DFT results

Formula; Symmetry; System; measured; Functional; Remark; Result
In2SnBi2; C2/m, no. 12; Tl on the In site (2-fold site), 1 in 12; -; HSE06; doubtful; electronic DOS in a window of about ±0.4 eV centered on the Fermi energy 0.403 states/eV per atom
Ir3PtCu4; C2/m, no. 12; Ag on the Ir site (next to 8 Cu, 2 Ir and 2 Pt), 16.7% Ag; -; r2SCAN; -; "a-axis length 7.452 angstrom; length of lattice vector b 7.539 angstrom; lattice constant c 5.297 angstrom; ⟨dNN⟩ (dopant site, 12-fold coordination) 2.691 angstrom; per-atom volume change ΔV/V0 1.197 %"
(100) BaIrCu surface; C2/m, no. 12; 10.6 Å film; -; MS1; doubtful: it includes the strain energy of another functional's geometry; specific surface energy 0.56 J/m2
SrMg6Au4; P-6m2, no. 187; neutral Au vacancy (9-fold site), 33-atom cell, from the pure elements; -; r2SCAN; -; formation enthalpy 2.23 eV
In3Ga5Se4S4; P1; As substituting for S (site 2 of 4), 1 in 8; -; r2SCAN+D3(BJ); doubtful: the moment doesn't fit the electron count, so bands are partly filled on this k-mesh; "net spin magnetic moment per cell 0.778 Bohr magnetons; maximum spin magnetic moment on a single atom 0.150 Bohr magnetons"
W3MoGeSi7; Imm2, no. 44; neutral antisite W on the Si sublattice (site 1 of 5), 36-atom cell, from the pure elements; -; r2SCAN+SOC; doubtful: it includes the strain energy of another functional's geometry; formation enthalpy 3.94 eV
Ti3Nb2Ru5; P4/mmm, no. 123; -; -; r2SCAN; -; V/N 14.9 A^3/atom
AuGa5Te8; P-42m; Bi substituting for Te (next to 1 Au and 2 Ga), 6.25% Bi; -; r2SCAN; -; "a-axis length 5.942 angstrom; lattice constant c 12.37 angstrom; per-atom volume change ΔV/V0 0.132 %"
(010) Au6Ag2Ge surface; Cmmm, no. 65; 14.1 Å film; -; r2SCAN; -; specific surface energy 0.98 J/m2
(100) RuRh4Pt4 surface; I4/mmm, no. 139; 4.1 Å film; -; PBEsol; -; specific surface energy 2.67 J/m2
TaMoN; P4/nmm, no. 129; In on the Mo site, 1 in 8; -; LAK; doubtful: it includes the strain energy of another functional's geometry; energy of substitution 2.46 eV
VPt2SSe5; Cm, no. 8; -; -; LDA; -; net magnetization 0.11 μB/atom
(010) Ru3Co2Ni2 surface; Cm, no. 8; 6.4 Å film; -; HSE06; doubtful: the run may have ended in a false, metastable or unconverged electronic or spin state; "electronic DOS in a window of about ±0.2 eV centered on the Fermi energy 0.337 states/eV per atom; degree of spin polarisation around EF -8.60 %; maximum spin magnetic moment on a single atom 2.405 Bohr magnetons"
Ti4Nb3; I4/mmm, no. 139; -; -; r2SCAN; -; ΔEf 0.06 eV atom⁻¹
SrMgCu10; Pmmm; neutral Cu vacancy (site 3 of 5), 24-atom cell; -; MS-PBEl; -; electronic DOS in a window of about ±0.4 eV centered on the Fermi energy 0.333 states/eV per atom
Rb2AgAsS4; P-1, no. 2; neutral Rb vacancy (8-fold site), 32-atom cell, from the pure elements; -; MACE-MPA-0+D3(BJ) (machine-learned potential); -; formation enthalpy 3.10 eV
KTaO3 (potassium metatantalate); R-3, no. 148; -; KTaO3 (Pm-3m): band gap = 3.6 eV (powder, diffuse reflectance absorption spectroscopy); HSE06; -; computed VBM–CBM gap 6.21 eV
Hg2TeBr3; P21/c, no. 14; neutral antisite Te on the Hg sublattice (4-fold site), 24-atom cell, from the pure elements; -; r2SCAN+D3(BJ); -; formation enthalpy 1.42 eV
Au3Ag2Sn2; C2/m, no. 12; In on the Ag site, 1 in 8; -; HSE06; -; electronic DOS in a window of about ±0.4 eV centered on the Fermi energy 0.259 states/eV per atom
(101) Ti5AlSb2 surface; I4/mcm, no. 140; 9.2 Å film; -; PBEsol; -; WF 3.92 eV
Ba2MgBi2; Cmc21, no. 36; -; -; mBEEF; doubtful: it includes the strain energy of another functional's geometry; ΔEf -0.93 eV atom⁻¹
MgTeMoO6; P21212, no. 18; sheet, 1 layer; -; r2SCAN; -; effective mass of electrons 1.09 m_0
Pd2GeO6; C2/m; sheet, 3 layers; -; HLE16; -; computed direct gap Eg,dir 1.590 eV
Pt2Pd9Cu; P4/mmm, no. 123; -; -; PBEsol; -; electronic DOS in a window of about ±0.4 eV centered on the Fermi energy 1.506 states/eV per atom
(100) LaAuO3 surface; P21/m, no. 11; 15.3 Å film; -; HSE06; -; computed direct gap Eg,dir 3.349 eV
(11-20) VMo2CrN4 surface; P-6m2, no. 187; 5.5 Å film; -; r2SCAN+rVV10; -; WF 4.21 eV
(010) InGa2BAs4 surface; Cm, no. 8; 7.8 Å film; -; PBEsol; -; IP 5.03 eV
AcSbOSe2; P4/nmm, no. 129; sheet, 1 layer; -; SevenNet-l3i5+D3(BJ) (machine-learned potential); -; ΔEf -1.61 eV atom⁻¹
Ca3ZnAl3Sn2; P31m, no. 157; Sb on the Sn site, 1 in 12; -; r2SCAN; -; "a-axis length 7.361 angstrom; lattice constant c 4.463 angstrom; ⟨dNN⟩ (dopant site, 9-fold coordination) 3.106 angstrom; per-atom volume change ΔV/V0 0.218 %"
BaAu2BiSb; P4/nmm; -; -; LDA; -; electronic DOS in a window of about ±0.2 eV centered on the Fermi energy 0.388 states/eV per atom
(100) SrMnIrP2 surface; I-4m2, no. 119; 5.9 Å film; -; PBEsol; -; specific surface energy 1.51 J/m2
HfZrS2Te2; P2/m, no. 10; sheet, 2 layers; -; HISS+SOC; -; computed VBM–CBM gap 0.00 eV